Simulation summary

- CuRbO (I4/mmm): SevenNet-0+D3(BJ) (machine-learned potential) volume 21.4 Å³ per atom [lab value: volume = 22.04 Å³/atom (diffraction)]
- Ga4Ni9Mn3 (P4/mmm), biaxially strained by -0.8% in the (001) plane: PET-OMat-S (machine-learned potential) volume 11.8 Å³ per atom
- L12 Ir3Ta: PET-MAD-S 1.6 (machine-learned potential) volume 14.9 Å³ per atom [lab value: volume = 14.67 Å³/atom (diffraction)]
- AlIn7P2As6 (Pm): PET-OMat-S (machine-learned potential) volume 28.0 Å³ per atom